HLE17 predicts that Ga₂BeTe₄ (space group I4̄, No. 82) (biaxial ε_∥ = +1%, (001) plane) has a computed band gap of 1.5 eV.
HSE06+D3 gives C₄H₆O₂ (space group P2₁/c, No. 14) a volume of 9 Å³/atom.
optB88-vdW gives RhCaSr₂S₆ (space group P2₁/c, No. 14) a volume of 23 Å³/atom.
PBEsol gives LiAg₂SbSe₄ (space group I4̄2m, No. 121) (remark: without LO-TO splitting) a highest zone-center phonon of 306 cm-1.
PBEsol predicts that Sn₃SeTe₂ (space group I4/mmm, No. 139) (at 2 GPa) has a volume of 28 Å³/atom.
PET-MAD-S 1.6 (machine-learned potential) predicts that GaZnAg₆ (space group P4/mmm, No. 123) has a volume of 17 Å³/atom.
PET-OMat-S (machine-learned potential) predicts that WRu5Al4 (space group P4/mmm) has an elastic constant C44 of 120.0 GPa, a Poisson's ratio (Hill average) of 0.302, a longitudinal speed of sound in a polycrystal of 5.907 km/s, a transverse speed of sound in a polycrystal of 3.144 km/s and an elastic Debye temperature of 435.2 K.
r2SCAN predicts that Mo₂CrC₂ (space group R3̄m, No. 166) has a volume of 11 Å³/atom.
r2SCAN predicts that Hg₄SSeTe₂ (space group I4̄, No. 82) (biaxial ε_∥ = +2.4%, (100) plane) has a volume of 32 Å³/atom.
r2SCAN+D3(BJ) gives Hf₃S₅Te (space group P3m1, No. 156) (remark: doubtful) a volume of 23 Å³/atom.
r2SCAN predicts that RuTa (space group P4/mmm, No. 123) (ε_[001] = -1.5%, uniaxial) has a lattice constant a of 3.064 Å, a lattice constant c of 3.346 Å, a density of 14.90 g/cm³, a mean distance to the nearest neighbour of 2.738 Å, a shortest distance from Ta to its first shell of neighbours of 2.738 Å and a longest distance from Ta to its first shell of neighbours of 3.346 Å. Experimentally, unstrained RuTa (L1_0, P4/mmm) has a density of 14.83 g/cm³. Experimentally, unstrained RuTa (P4/mmm) has a = 3.02, c = 3.37 Å (diffraction).
PBEsol predicts that α-sodium antimony disulfide (initial structure: C2/c) has a volume of 23 Å³/atom. When NaSbS2 (P-1) is measured, the volume is 23.95 Å³/atom (diffraction).
LDA predicts that TaNiGe (space group Imm2) has a volume of 14 Å³/atom.
PBEsol+DMFT gives CrLiTe₂ (space group P3̄m1, No. 164) a largest lasting moment of a d shell in the paramagnet of 3.315 μB and a largest instantaneous moment of a d shell of 3.523 μB.
r2SCAN predicts that Zn₃HgS₃Te (space group P3m1, No. 156) (remark: doubtful: the gap is so narrow that the bands may be inverted) has an electron effective mass of 0.11 m_e.
vdW-DF2 predicts that Bi₃ScSb₂Se₉ (space group P3m1, No. 156) has a hole mass (harmonic mean over directions) of 0.494 m_e.
HSEsol gives GaMn₆Ge (space group P4/mmm, No. 123) (remark: doubtful) a volume of 16 Å³/atom.
PBEsol predicts that Al₃NiNb₂ (space group P6₃/mmc, No. 194) has a formation energy of -0.5 eV/atom.
r2SCAN gives SrPdPt2O6 (space group Cmmm) a shear modulus (Hill average) of 60.98 GPa, a Young's modulus (Hill average) of 165.7 GPa, a Poisson's ratio (Hill average) of 0.358, a longitudinal speed of sound in a polycrystal of 5.506 km/s and a transverse speed of sound in a polycrystal of 2.587 km/s.
PBEsol predicts that Mn3Fe2Co (space group Pm) has a density of states within about 0.2 eV of the Fermi level of 1.541 states/eV per atom, a spin polarisation near the Fermi level of 20.29 % and a largest spin moment on one atom of 2.086 μB.
r2SCAN predicts that SnPb₃S₄ (space group Cmmm, No. 65) (at 1.5 GPa) has a lattice constant a of 8.329 Å, a lattice constant b of 11.78 Å, a lattice constant c of 4.164 Å, a density of 7.062 g/cm³, a mean distance to the nearest neighbour of 2.927 Å and a shortest distance from S to its first shell of neighbours of 2.910 Å.
PET-OMat-S (machine-learned potential) predicts that CoFeCrYC (space group Pmmm, No. 47) has a volume of 13 Å³/atom.
PBEsol+DMFT gives Pd₅Co (space group R32, No. 155) (at 6 GPa) a largest lasting moment of a d shell in the paramagnet of 1.904 μB and a largest instantaneous moment of a d shell of 2.037 μB.
HSE06 predicts that In₃BN₂As₂ (space group Pmm2, No. 25) has a computed band gap of 0.0 eV.